First-principles data

1. Au3Ag3Sn2 (Amm2, No. 38), -3.6% equibiaxial strain in (001): PBE volume 19.3 Å³ per atom
2. Ba2NbSnO6 (P4/mmm, No. 123): MACE-MPA-0 (machine-learned potential) volume 14.8 Å³ per atom
3. PbSnCdSe3 (I4mm, No. 107), P = 2 GPa: PBEsol volume 25.1 Å³ per atom
4. Ge: r²SCAN volume 22.9 Å³ per atom; vs experiment: volume 22.63 Å³/atom (298 K, diffraction)
5. NaLiTaNbO6 (R3, No. 146): MACE-MPA-0+D3(BJ) (machine-learned potential) volume 11.5 Å³ per atom
6. InGaAsP (Cm, No. 8): MACE-MPA-0 (machine-learned potential) volume 25.2 Å³ per atom
7. cubic SrTiO3 (Pm-3m, No. 221), uniaxially strained by +1% along [001]: rigid-ion Morse (force field) volume 12.1 Å³ per atom; vs experiment: unstrained SrTiO3 (Pm-3m): volume 11.85 Å³/atom (diffraction)
8. lanarkite (Pb2SO5): MACE-MPA-0 (machine-learned potential) volume 16.8 Å³ per atom; vs experiment: volume 15.39 Å³/atom (diffraction)
9. FeCo2Si (Fm-3m, No. 225), -0.5% equibiaxial strain in (001): PBEsol volume 10.8 Å³ per atom
10. Zr5Nb (Pmmm, No. 47): optB88-vdW volume 22.3 Å³ per atom
11. ferrite (Fe), +1% equibiaxial strain in (001): PBE volume 11.5 Å³ per atom; vs experiment: unstrained Fe (Im-3m): volume 11.84 Å³/atom (diffraction)
12. In2AlAs3 (P3m1, No. 156): SevenNet-0 (machine-learned potential) volume 27.5 Å³ per atom